Calculated properties

With HSE, we obtain for tetragonal cadmium tin phosphide (I-42d) (lattice fixed to that of ZnSnP2) a computed bandgap energy of 1.87 eV. Experimentally, unstrained CdSnP2 (chalcopyrite, I-42d) has a band gap of 1.17 eV (direct, lowest interband transition A).

With GGA-PBEsol, we obtain for hexagonal ordered Ba0.5Ca0.5As (P-6m2) an elastic stiffness constant C44 of 28.73 GPa, a ν (Hill average) of 0.265, a speed of sound (longitudinal, polycrystalline) of 4.103 km s⁻¹, a polycrystalline shear wave velocity of 2.321 km s⁻¹ and a Debye temperature from elastic constants of 246.1 K.

Calculations on triclinic HgAgNaSiSeTe3 (P1) with PET-OMat-S (machine-learned potential) yield an isotropic shear modulus μ (Hill approximation) of 6.16 GPa, a VRH Young's modulus of 16.36 GPa, an ω_max(Γ) of the simulation cell of 408.2 cm⁻¹, a ν (Hill average) of 0.329, a speed of sound (longitudinal, polycrystalline) of 2.155 km s⁻¹ and a polycrystalline shear wave velocity of 1.088 km s⁻¹.

With PET-OMat-S (machine-learned potential), we obtain for monoclinic PbTlKI4 (Cm) a ΔHf of -1.01 eV atom⁻¹.

Calculations on Ta2WRh (Fm-3m) with PET-OMat-S (machine-learned potential) yield a B0 of 234 GPa.

Calculations on monoclinic YMg5 (P2/m) with GGA-PBEsol yield a computed bandgap energy of 0.00 eV.

With GGA-PBEsol, we obtain for TaW2Nb (Pm) a ΔHf of -0.06 eV atom⁻¹.

Calculations on ZnSiAs2 (R3m) (at 3 GPa) with GGA-PBEsol (remark: without LO-TO splitting) yield a maximum zone-center phonon frequency (no LO-TO splitting) of 442 cm⁻¹.

Calculations on monoclinic Sn3TiSe8 (P2/m) (ε_[100] = +3.6%, uniaxial) with TASK yield a computed bandgap energy of 0.00 eV.

With r²SCAN, we obtain for Hf2ZrTa3Mn6 (Cmmm) an electronic DOS in a window of about ±0.4 eV centered on the Fermi energy of 0.730 states/eV per atom, a spin polarization near the Fermi level of -51.60 %, an ω_max(Γ) of the simulation cell of 279.6 cm⁻¹, a highest spin magnetic moment among all atomic sites of 0.571 μB and an alloy formation enthalpy from the P4/mmm parent compounds HfTaMn2 and ZrTaMn2 of 0.465 meV/atom.

With PET-MAD-S 1.6 (machine-learned potential), we obtain for orthorhombic Cs2SeF2Br2Cl2 (Fmmm) a ΔHf of -1.65 eV atom⁻¹.

Calculations on orthorhombic indium monosulfide (Pnnm) (biaxially strained by -0.5% in the (001) plane) with vdW-DF2 yield a mean atomic volume of 28.0 Å³/atom. In experiments on unstrained InS (Pnnm), the volume is 23.29 Å³/atom (diffraction).

Calculations on monoclinic AgNiO2 (P2/m) with HSE yield a ΔHf of -0.59 eV atom⁻¹.

Calculations on trigonal Y2LaNC2 (P-3m1) with MACE-MPA-0 (machine-learned potential) yield a lowest zone-center optical phonon frequency (negative if imaginary) of 17.54 cm⁻¹.

With DFT-LDA, we obtain for A15 Mo3Ga (Pm-3n) an electronic DOS in a window of about ±0.4 eV centered on the Fermi energy of 0.419 states/eV per atom.

Calculations on orthorhombic bismuth metasilicate (Cmc21) (ε_[100] = -3%, uniaxial) with r²SCAN yield a mean atomic volume of 13.8 Å³/atom.

Calculations on orthorhombic InCu2 (Cmcm) (biaxially strained by +1% in the (001) plane) with DFT-LDA yield a mean atomic volume of 14.5 Å³/atom.

With r²SCAN+D3(BJ), we obtain for monoclinic VZrS4 (P2/m) a B0 of 39 GPa.

With PET-MAD-S 1.6+D3(BJ) (machine-learned potential), we obtain for trigonal ordered ZnS0.5Se0.5 (P3m1) (under 1 GPa) a κl,avg (300 K) of 19.68 W/m-K, a phonon thermal conductivity perpendicular to the c-axis at 300 K of 20.96 W/m-K, a lattice thermal conductivity parallel to c (300 K) of 17.14 W/m-K and a mean phonon thermal conductivity κph at 300 K, excluding phonon-isotope scattering of 20.67 W/m-K.

Calculations on monoclinic InSrClBr2 (P21/m) (biaxially strained by -2.4% in the (001) plane) with r²SCAN yield a mean atomic volume of 33.7 Å³/atom.

With r²SCAN, we obtain for tetragonal CdIr5 (P4/mmm) (lattice fixed to that of Pt5Cd) an electronic DOS in a window of about ±0.2 eV centered on the Fermi energy of 0.969 states/eV per atom.

Calculations on rhombohedral CsSbS2 (R3m) with r²SCAN yield a conduction-band effective mass of 0.25 m0.

With r²SCAN+D3(BJ), we obtain for monoclinic Hg2AtBr3 (Cm) a conduction-band effective mass of 0.35 m0.

Calculations on MgSc2HfO6 (R-3) with r²SCAN yield a computed min. direct gap of 5.271 eV.

Calculations on tetragonal Cu2SrO2 (I41/amd) (uniaxial strain ∥ [110]: +1.6%, transverse dimensions constant) with r²SCAN yield a computed bandgap energy of 2.11 eV. Experimentally, Cu2SrO2 (I41/amd) has a band gap of 3.2 eV (p-type).

Calculations on hexagonal Ga3Ir2Ti3 (P-62m) with DFT-LDA yield a ΔHf of -0.70 eV atom⁻¹.

With r²SCAN+SOC, we obtain for tetragonal InAgAuPd (I-4m2) a mean atomic volume of 17.3 Å³/atom.

With LDA+U, we obtain for monoclinic Mo2CaO5 (P21/m) an electronic DOS in a window of about ±0.4 eV centered on the Fermi energy of 0.409 states/eV per atom.

Calculations on orthorhombic Ga3InFe2Mn2 (Fmmm) with r²SCAN (remark: not the ground state) yield a net magnetic moment μ of 1.46 μ_B/atom.

Calculations on AgScIrPt (F-43m) with r²SCAN yield an electronic DOS in a window of about ±0.2 eV centered on the Fermi energy of 0.519 states/eV per atom, a ⟨vF⟩ of 5.706 10⁵ m/s, a Drude plasma energy ħω_p averaged over directions of 5.649 eV and a product of resistivity and electron mean free path, averaged over directions of 10.08 10⁻¹⁶ Ω m².

With WC, we obtain for CuSbAs2 (I-42d) an electronic DOS in a window of about ±0.2 eV centered on the Fermi energy of 0.153 states/eV per atom.

With PBEsol+D3, we obtain for rhombohedral KCsBrI (R3m) (ε_[0001] = +2%, uniaxial) a mean atomic volume of 42.7 Å³/atom.